DFT results

Task: estimate the PET-OMAD-S (machine-learned potential) result for Au3Cu3Sn5Bi in P3m1 (+1.6% biaxial strain in the (0001) plane).
Answer: volume per atom 21.2 Å^3/atom

Q: What does GGA-PBEsol give for lead scandium antimonate in Amm2, #38?
A: The volume per atom is 13.5 Å^3/atom.

Q: What does PBE+U give for Cs2KMnF7 in P4/mbm?
A: The volume per atom is 20.1 Å^3/atom.

Q: What does GGA-PBE give for paraelectric PS3Sn?
A: The volume per atom is 24.3 Å^3/atom.
In the lab, it shows a volume of 22.66 Å³/atom (diffraction).

Task: estimate the PET-MAD-S 1.6 (machine-learned potential) result for AlGaInSb3 in P3m1, #156.
Answer: volume per atom 31.1 Å^3/atom

Task: estimate the GGA-PBE result for LaBiAl2O6 in P4/mmm.
Answer: volume per atom 11.0 Å^3/atom

Q: What does GGA-PBE give for HfN3NbZr in Imm2, #44 (under biaxial strain of +1.5% in the (100) plane)?
A: The volume per atom is 11.8 Å^3/atom.

Task: estimate the GGA-PBEsol result for calcium nitride fluoride in P-3m1, #164.
Answer: volume per atom 15.4 Å^3/atom

Q: What does GGA-PBE give for ordered GaAs0.6Sb0.4 in Imm2, #44?
A: The volume per atom is 26.1 Å^3/atom.

Task: estimate the GGA-PBE result for TiSe in P63/mmc.
Answer: volume per atom 17.3 Å^3/atom
Experiment gives TiSe (P63/mmc) a volume of 17.06 Å³/atom (diffraction).

Q: What does rev-vdW-DF2 give for SnCdO2 in Cm?
A: The volume per atom is 15.6 Å^3/atom.

Task: estimate the GGA-PBE result for Ca2O6SnTe in C2/m, #12.
Answer: volume per atom 13.8 Å^3/atom

Task: estimate the revPBE result for B2 InPd.
Answer: volume per atom 18.4 Å^3/atom

Q: What does revPBE+D3(BJ) give for Cs2FI in R-3m?
A: The volume per atom is 41.4 Å^3/atom.

Q: What does MACE-MPA-0 (machine-learned potential) give for Ba2O3Pd in Immm, #71 (under biaxial strain of +1.5% in the (001) plane)?
A: The volume per atom is 18.5 Å^3/atom.
When unstrained Ba2O3Pd (Immm) is measured, the volume is 17.39 Å³/atom (diffraction).

Q: What does PET-OMat-S+D3(BJ) (machine-learned potential) give for In3P2As in P3m1 (-1.5% biaxial strain in the (0001) plane)?
A: The volume per atom is 26.0 Å^3/atom.

Q: What does MACE-MPA-0 (machine-learned potential) give for SrSnS3 in Pnma (+3% uniaxial strain along [100])?
A: The volume per atom is 23.7 Å^3/atom.

Task: estimate the PET-OMAD-S (machine-learned potential) result for Ga2LaNi in Cmmm, #65 (at a pressure of 12 GPa).
Answer: volume per atom 17.1 Å^3/atom

Q: What does PET-OMat-S (machine-learned potential) give for strontium hydride in Fm-3m, #225?
A: The volume per atom is 16.9 Å^3/atom.
As measured, SrH2 (Pnma) has a volume of 14.93 Å³/atom (293 K, diffraction).

Task: estimate the AM05 result for FeNi5PdRe in P4/mmm, #123.
Answer: volume per atom 11.5 Å^3/atom

Task: estimate the PBE+D3(BJ) result for ordered NbS1.5Se0.5 in P-6m2, #187 (P-6m2 ordering, 15% unlike pairs).
Answer: volume per atom 19.3 Å^3/atom

Task: estimate the SevenNet-l3i5 (machine-learned potential) result for AlLi2Pd in F-43m, #216.
Answer: volume per atom 14.3 Å^3/atom
In experiments on it, the volume is 13.72 Å³/atom (diffraction).

Task: estimate the MACE-MPA-0 (machine-learned potential) result for Hf2Si4TiW in Pmmm, #47 (at a pressure of 12 GPa).
Answer: volume per atom 14.8 Å^3/atom

Task: estimate the GGA-PBE result for LuScAlN3 in I4mm.
Answer: volume per atom 11.4 Å^3/atom